Calculated properties

ordered Mg$_{0.8}$Cd$_{0.2}$Se (space group P3m1, no. 156); HSE06; calculated band gap 2.62 eV
stannite-type Cu$_{2}$CdSiTe$_{4}$; HSE06; calculated band gap 1.22 eV
Bi$_{4}$GeTe$_{7}$ (space group P$\bar{3}$m1, no. 164); HSE06; calculated band gap 0.79 eV [expt.: band gap = 0.22 eV (0 K, intrinsic conductivity against temperature)]
LuN (space group Fm-3m); HSE06; calculated band gap 0.85 eV [expt.: band gap = 1.6 eV (rock-salt)]
PdGe$_{7}$Te$_{16}$ (space group I$\bar{4}$, no. 82); r2SCAN+rVV10; calculated band gap 0.00 eV
Sb$_{2}$AsSe$_{2}$ (space group C2/m, no. 12); HSE06; calculated band gap 0.36 eV
β-bismuth tantalate; HSE06; calculated band gap 4.17 eV [expt.: band gap = 2.77 eV (powder, UV-visible diffuse reflectance)]
RbLaSiS4 (space group Pnma); G0W0 with spin-orbit coupling; calculated band gap 4.52 eV
Zr2B (space group R-3m); r²SCAN; calculated band gap 0.00 eV
antifluorite magnesium silicide, start: r²SCAN; GW (G₀W₀@r2SCAN); calculated band gap 0.82 eV [expt.: band gap = 0.77 eV (antifluorite, 0 K, indirect)]
Ca$_{6}$HfO$_{8}$ (space group Fm$\bar{3}$m, no. 225); DD-RSH-CAM with spin-orbit coupling; calculated band gap 7.72 eV
γ-calcium orthogermanate, start: r²SCAN; GW (G₀W₀@r2SCAN); calculated band gap 6.49 eV